Simulation summary

At the DFT (r2SCAN) level, Al3BP2As2 (No. 25) shows a calculated E_g (direct) of 0.984 eV.

At the rev-vdW-DF2 level, 3R-molybdenum(IV) selenide (No. 160) shows a calculated E_g (direct) of 1.487 eV. Experimentally, MoSe2 (P63/mmc) has a smallest direct gap of 1.57 eV (300 K, A exciton transition energy, exciton binding not added).

At the DFT (LDA) level, tristrontium aluminate (No. 139) shows a calculated E_g (direct) of 2.153 eV. Measurements on Sr3Al2O6 (Pa-3) find a band gap of 6.3 eV.

At the hybrid DFT (HSE06) level, LuScAs2O8 (No. 119) (+3% shear strain between [001] and [100]) shows a calculated E_g (direct) of 5.939 eV.

At the DD-r²SCANH level, magnesium orthogermanate (No. 227) (-2% biaxial strain in the (001) plane) shows a calculated E_g (direct) of 7.277 eV. Experiment gives Mg2GeO4 (spinel, Fd-3m) an optical gap of 5.1 eV (film, spectroscopic ellipsometry).

According to M06-2X, wurtzite ZnS (P63mc) has a calculated E_g (direct) of 6.166 eV. Experimentally, ZnS (P63mc) has a band gap of 3.91 eV (2H, 2 K, gap at Gamma).

According to r²SCAN0, CsLi2TeBr (No. 107) has a calculated E_g (direct) of 4.559 eV.

At the DD-RSH-CAM level, germanium(IV) oxide (No. 9) shows a calculated E_g (direct) of 8.542 eV. Measurements on GeO2 (rutile, P42/mnm) find a band gap of 4.68 eV (10 K, optical absorption).